First-principles data

Task: estimate the SCAN result for ZnAu2Ga [No. 194].
Answer: density of states within about 0.2 eV of the Fermi level 0.178 states/eV per atom

Q: What does MGGAC give for K2CdSiTe4 [No. 42]?
A: The computed band gap is 1.43 eV.

Q: What does r2SCAN+rVV10 give for NiB [No. 63]?
A: The density of states within about 0.2 eV of the Fermi level is 0.269 states/eV per atom and the mean Fermi velocity is 4.824 10⁵ m/s.

Q: What does SevenNet-l3i5 (machine-learned potential) give for VWMoMn [No. 131]?
A: The formation energy is 0.04 eV/atom.

Q: What does LDA give for V4PbC2As [No. 187] (on the lattice of V4GaC2As)?
A: The density of states within about 0.2 eV of the Fermi level is 0.612 states/eV per atom.

Q: What does HSE06+D3 give for In4TeSeS2 [P1] (Cm order with 60% unlike pairs)?
A: The lattice constant a is 4.027 Å, the lattice constant b is 6.937 Å, the lattice constant c is 8.922 Å, the density is 5.019 g/cm³ and the mean distance to the nearest neighbour is 2.578 Å.

Q: What does LDA give for RbAgSiCl6 [P312]?
A: The formation energy is -1.39 eV/atom.

Task: estimate the PBEsol result for A15 Ta3Au (-3% biaxial strain in the (111) plane, other dimensions held).
Answer: density of states within about 0.2 eV of the Fermi level 1.347 states/eV per atom, energy relative to the unstrained cell 49.60 meV/atom and mean in-plane stress, positive in tension -16.25 GPa

Task: estimate the LDA result for MgZnO2 [No. 8].
Answer: computed band gap 1.64 eV
In the lab, MgZnO2 (alloy, P63mc) shows a band gap of 4.5 eV (film).

Q: What does PBEsol give for SrBi2SnO6 [No. 146]?
A: The mean electron effective mass is 1.20 m_e.

Q: What does r²SCAN give for Nb6Cr [No. 12]?
A: The density is 8.471 g/cm³, the mean distance to the nearest neighbour is 2.727 Å, the lattice constant a is 10.24 Å, the lattice constant b is 3.233 Å, the lattice constant c is 7.312 Å and the β of the conventional cell is 99.21 °.

Task: estimate the HSE06+D3 result for GeH3BCl5NSi [No. 11] (at 1 GPa).
Answer: lattice constant a 7.391 Å, lattice constant b 6.808 Å, lattice constant c 9.077 Å, density 2.225 g/cm³, mean distance to the nearest neighbour 1.680 Å and shortest distance from Si to its first shell of neighbours 1.709 Å

Task: estimate the PBEsol result for D022 NbNi3 (+2% uniaxial strain along [001]).
Answer: density of states within about 0.2 eV of the Fermi level 0.414 states/eV per atom, mean Fermi velocity 4.041 10⁵ m/s, energy relative to the unstrained cell 3.170 meV/atom and uniaxial stress, positive in tension 4.499 GPa

Q: What does rVV10 give for SnSbAs2 [No. 160]?
A: The volume is 27.7 Å³/atom.

Q: What does SevenNet-0 (machine-learned potential) give for AcFeO6Cl [No. 149]?
A: The volume is 13.4 Å³/atom.

Task: estimate the r²SCAN result for MnFe2Ni [No. 123] (+0.8% biaxial strain in the (001) plane).
Answer: density of states within about 0.2 eV of the Fermi level 0.646 states/eV per atom, mean Fermi velocity 3.451 10⁵ m/s, spin polarisation near the Fermi level -54.40 % and largest spin moment on one atom 3.494 μB

Q: What does SevenNet-0+D3(BJ) (machine-learned potential) give for HfPtO4 [No. 65] (started as P2/m)?
A: The volume is 11.9 Å³/atom.

Q: What does HSE06 give for Al5As3Se3 [No. 25] (remark: doubtful)?
A: The mean electron effective mass is 0.33 m_e.

Q: What does PET-OMat-S (machine-learned potential) give for Nb2P [No. 62]?
A: The formation energy is -0.80 eV/atom.

Task: estimate the HSE06 result for ZnIn3AsTe4 [No. 1] (P1 order with 39% unlike pairs).
Answer: volume 33.0 Å³/atom

Q: What does PBEsol give for BaSr3SeTe3 [No. 38] (-1% biaxial strain in the (010) plane)?
A: The hole mass (harmonic mean over directions) is 0.372 m_e, the energy relative to the unstrained cell is 2.299 meV/atom and the mean in-plane stress, positive in tension is -1.032 GPa.

Task: estimate the r²SCAN result for HfZrB [No. 10].
Answer: computed band gap 0.00 eV

Task: estimate the PBEsol result for Mg2Ge2P3As [No. 6] (P1 order with 58% unlike pairs).
Answer: formation energy -0.20 eV/atom

Q: What does PBEsol give for Au8AgSn2 [No. 12]?
A: The volume is 18.1 Å³/atom.